[BEEF-vdW] MoNbS2Se2 (Amm2): average volume per atom = 21.5 Å^3/atom
[r2SCAN] paramelaconite (Cu4O3): average volume per atom = 11.8 Å^3/atom [lab value: volume = 12.09 Å³/atom (diffraction)]
[r2SCAN] W3Ti2Ta (No. 123): average volume per atom = 16.2 Å^3/atom
[LDA] La2OS2 (No. 72): average volume per atom = 21.4 Å^3/atom